HSE06 gives Mg8Pt4Pd2ZnCu (space group P2/m, #10) an electronic DOS in a window of about ±0.4 eV centered on the Fermi energy of 0.299 states/eV per atom.
r2SCAN predicts that MgZn4Se4Te (space group R3m) (on the lattice of CdZn4Se4Te) has an average distance from each atom to its closest neighbor of 2.502 angstrom and an average Mg-site bond length (4 nearest neighbors) of 2.662 angstrom.
r2SCAN gives Ca3Fe2O5Br2 (space group I4/mmm) (on the lattice of Ca3Fe2O5Cl2) an average distance from each atom to its closest neighbor of 2.218 angstrom and an average Br-site bond length (14 nearest neighbors) of 3.239 angstrom.
MS1 predicts that Sc3As2S (space group P-3m1, #164) has a formation energy per atom of -1.64 eV atom⁻¹.
GLLB-SC gives WSSe (space group P-6m2) (-1% biaxial strain in the (0001) plane) a computed minimum vertical band gap of 1.380 eV. Experimentally, WSSe (alloy, P63/mmc) has an optical gap of 1.77 eV (1 layer, micro-photoluminescence peak).
PBEsol predicts that Mn3WO6 (space group R-3, #148) (remark: not the ground state) has a formation energy per atom of -1.60 eV atom⁻¹.
HSE06+D3(BJ) predicts that ordered WReS3.5Te0.5 (space group Pm, #6) has a formation energy per atom of -0.61 eV atom⁻¹.
MS-PBEl predicts that NiTa2Br12 (space group P-1, #2) has a computed E_g of 1.49 eV.
PET-OMat-S (machine-learned potential) predicts that MgZrBi (space group P4/nmm) has a mean atomic volume of 25.0 A^3/atom.
PBEsol+DMFT predicts that GdMn2Si2 (space group I4/mmm, #139) (+0.8% biaxial strain in the (001) plane) has a largest local d moment surviving at long times in the paramagnet of 1.878 μB and a largest instantaneous d-electron local moment of 2.577 μB.
optB88-vdW predicts that V3Zn (space group Pm-3m, #221) (spins ferromagnetic) has an electronic DOS in a window of about ±0.4 eV centered on the Fermi energy of 1.254 states/eV per atom, a DOS spin polarization near E_F of -2.23 % and a maximum local spin moment of 0.203 μB.
PBEsol predicts that Rb3CrS4 (space group I-43m, #217) has a formation energy per atom of -0.92 eV atom⁻¹.